With PET-OMAD-S (machine-learned potential), we obtain for cubic perovskite TaKO₃ (at p = 6 GPa) an atomic volume of 12.3 Å^3/atom. In experiments on TaKO3 (Pm-3m) at ambient pressure, the volume is 12.69 Å³/atom (298 K, diffraction).
Calculations on 2H-SiC (P63mc) with r²SCAN yield an atomic volume of 10.3 Å^3/atom. Measurements on SiC (P63mc) find a volume of 10.34 Å³/atom (diffraction).